Computed values

compound, space group, system, functional, remark, result, experimental value
rhombohedral LiNO3, R-3c, spin polarization neglected, r2SCANh, -, calculated bandgap energy 4.78 eV, -
hexagonal Hf4SiN3, P63/mmc, (10-10) slab, DFT-r2SCAN, "on (10−10), next to Hf and Si, at a higher saddle than the lowest, with the bond at 1.25 Å", N2 dissociation TS energy (r2SCAN) 1.092 eV, -
tetragonal Tb2Pd5Ge2, P4/mmm, (112) slab, DFT-r2SCAN, -, work function 4.33 eV, -
La4Ni3FeO12, P-1, -, DFT-r2SCAN, -, crystal elongation from the Wulff construction 1.02; flatness of the equilibrium crystal habit 1.043; weighted surface energy of the Wulff shape 1.18 J/m2; E_f of a 5 nm nanoparticle -2.454 eV atom⁻¹; ECS sphericity 0.91, -
orthorhombic TbRhSb, Pnma, -, DFT-r2SCAN, 4f moments left out, net magnetization 0.00 μ_B/atom, -
orthorhombic YGaN2, Pna21, -, a search for surface states (r2SCAN), may differ on a face or cut of like energy, calculated extent of unoccupied surface states into the band gap 0.22 eV; calculated in-gap extent of occupied surface states above the bulk VBM 0.16 eV; calculated part of the energy gap E_g taken up by surface states 0.38 eV, -
cubic CaZrO3, Pm-3m, (100) surface, DFT-r2SCAN, -, E_vac − E_VBM 5.20 eV, -
monoclinic Hf2PtCu, P21/m, -, DFT-r2SCAN, -, ΔH_f -0.70 eV atom⁻¹, -
Th2CI3, C2/m, -, r2SCAN+D4, -, ΔH_f -1.20 eV atom⁻¹, -
dhcp La, P63/mmc, (10-10) surface, DFT-r2SCAN, -, work function 3.08 eV, "La (α, hexagonal, P63/mmc): work function 3.5 eV"
orthorhombic Nb4V2Si5, Ibam, (110) slab, DFT-r2SCAN, -, work function 4.97 eV, -
trigonal AlSiTe3, P-31m, -, a search for surface states (r2SCAN), -, calculated part of the energy gap E_g taken up by surface states 0.01 eV; calculated in-gap extent of occupied surface states above the bulk VBM 0.01 eV; calculated extent of unoccupied surface states into the band gap 0.00 eV, -
orthorhombic Fe2Pt3Al, Cmmm, (151) slab, DFT-r2SCAN, -, surface energy per unit area 1.93 J/m2, -
tetragonal Sc4SiS3, I4/mmm, -, DFT-r2SCAN, -, crystallographic density D_x 3.43 g/cm3; energy relative to competing phases -4 meV per atom; cohesion energy 5.52 eV atom⁻¹; DOS at E_F 0.37 per eV per atom, -
hexagonal Ti3Ni12Ga, P-6m2, -, DFT-r2SCAN, -, mean E_vac for a set of vacancies 1.89 eV, -
orthorhombic KNaAg2GeS4, F222, -, DFT-HSE06, -, calculated bandgap energy 2.54 eV, -
Cu2CdGeTe3Se, Cm, -, r2SCAN+rVV10, -, volume per atom 26.8 Å³ per atom, -
trigonal Zr6CN2, P-31m, -, DFT-r2SCAN, -, crystallographic density D_x 6.50 g/cm3; energy relative to competing phases 41 meV per atom; cohesion energy 6.84 eV atom⁻¹; DOS at E_F 0.50 per eV per atom, -
trigonal Nb5W4, P-3m1, (01-13) slab, the study of adsorption in HSE06 (starting from r2SCAN's structures), -, hybrid-DFT (HSE06) adsorption energy for *N -2.99 eV; hybrid-DFT (HSE06) adsorption energy for *O -2.37 eV; nitrogen adsorption energy minus oxygen adsorption energy with the HSE06 hybrid functional -0.626 eV, -
orthorhombic BaTm2ZnO5, Pnma, -, DFT-HSE06, -, volume per atom 13.3 Å³ per atom, volume 13.57 Å³/atom (diffraction)
MnPtAl, P63/mmc, -, DFT-r2SCAN, -, crystallographic density D_x 10.30 g/cm3; energy relative to competing phases -14 meV per atom; cohesion energy 5.00 eV atom⁻¹; DOS at E_F 0.31 per eV per atom, -
In3S4, R-3m, (0001) surface, r2SCAN+rVV10, -, surface energy per unit area 0.14 J/m2, -
monoclinic Gd8Nb7O28(PO4), C2, -, DFT-r2SCAN, -, shear modulus μ 47 GPa; Young's modulus E 128 GPa, -
Hg3BeSe4, I-42m, -, r2SCAN+rVV10, -, closest approach in energy of the next band to the lowest conduction band in the vicinity of the CBM 2.14 eV; smallest principal value of the conduction-band effective mass tensor 0.04 m_0; maximum directional electron effective mass 0.07 m_0; energy separation between the CBM and the opposite-spin conduction band edge 0.00 eV; vertical energy gap from the conduction band edge to the next band up 2.23 eV; smallest separation ΔE_min to the next band for near-edge hole states 0.00 eV, -
trigonal BiRu2O6, P-31m, -, DFT-r2SCAN, -, crystallographic density D_x 7.31 g/cm3; energy relative to competing phases 28 meV per atom; cohesion energy 4.71 eV atom⁻¹, -
rhombohedral Pu8P4HCl8, R3m, -, r2SCAN+rVV10, -, crystallographic density D_x 7.44 g/cm3; cohesion energy 4.59 eV atom⁻¹; DOS at E_F 0.524 per eV per atom, -
orthorhombic BaCuScS3, Cmcm, "gap: HSE06, wavelength: 589, thickness: 500", "an independent-particle absorption spectrum (r2SCAN, shifted to HSE06's gap)", -, calculated absorption onset relative to the band gap 0.69 eV; index of refraction at 589 nm 2.77; double refraction for 589 nm light 0.188, -
rhombohedral Ca3Al2O6, R-3, -, DFT-HSE06, -, calculated smallest direct gap 4.97 eV, -
trigonal Ta2N, P-3m1, -, DFT-r2SCAN, -, bulk modulus B 292 GPa, Ta2N (phase not stated): bulk modulus 360 GPa
hexagonal Hf4CuN2, P63/mmc, -, DFT-HSE06, -, calculated bandgap energy 0.00 eV, -
orthorhombic InS, Pnnm, -, DFT-HSE06, -, calculated smallest direct gap 2.54 eV; bandgap calculated with spin–orbit coupling (SOC) 2.21 eV, "smallest direct gap 2.45 eV (single crystal, 290 K, electroreflectance), band gap 2.11 eV (orthorhombic, single crystal, 10 K, optical absorption)"
orthorhombic Mg2Ru5B4, Pbam, (100) slab, DFT-r2SCAN, "on (100), O next to Mg, H to Mg and Ru", energy barrier for H2O dissociation from the molecularly adsorbed state (r²SCAN) 0.41 eV; H2O dissociation TS energy (r2SCAN) -0.49 eV, -